DFT results

crystal  space group  system  theory  calculated minimum direct band gap [eV]  observed
silica (SiO2)  I4/mmm  at 6 GPa  HSE06@PBE  7.187  SiO2 (P42/mnm) at ambient pressure: optical gap 8.75 eV (single crystal, 290 K, optical absorption threshold)
Zr2N2O  P21/m  started as P21/m  HSE06+D3(BJ)-ATM  2.528  -